First-principles data

We ran OFR2 on CuAu3Hf2 (P4mm, no. 99) and found that its volume per atom is 17.2 Å³/atom.
As measured, unstrained YC2 (I4/mmm) has a volume of 13.95 Å³/atom (diffraction). When tetragonal YC2 (-2% uniaxial strain along [110]) is calculated with DFT (r2SCAN), the volume per atom is 13.7 Å³/atom.